Computed values

With SCAN, we obtain for Ti₂EuSrO₆ in Fm3̄m, cubic a volume per atom of 11.9 Å³/atom.
Calculations on Li₃Cl₂I in I4/mmm, tetragonal with PET-OMAD-S (machine-learned potential) yield a volume per atom of 19.9 Å³/atom.
Calculations on Cu₄OS in P4̄3m, cubic with SevenNet-0 (machine-learned potential) yield a volume per atom of 15.6 Å³/atom.
With PBE, we obtain for Ti₂SiGe₃ in C2, monoclinic a volume per atom of 15.6 Å³/atom.
Calculations on double perovskite NbYBa₂O₆ with r2SCAN+rVV10 yield a volume per atom of 15.0 Å³/atom. Experiment gives NbYBa2O6 (Fm-3m) a volume of 14.99 Å³/atom (diffraction).
With SevenNet-l3i5 (machine-learned potential), we obtain for Fe₂CdSr₃O₆ in C2/m, monoclinic a volume per atom of 14.8 Å³/atom.
Calculations on SnCsI₃ in R3̄m, rhombohedral with BLYP+D3 yield a volume per atom of 49.2 Å³/atom. In the lab, SnCsI3 (Pnma) shows a volume of 43.59 Å³/atom (300 K, diffraction).
With PBEsol, we obtain for Ge₂BiSbTe₅ in Cm, monoclinic a volume per atom of 30.6 Å³/atom.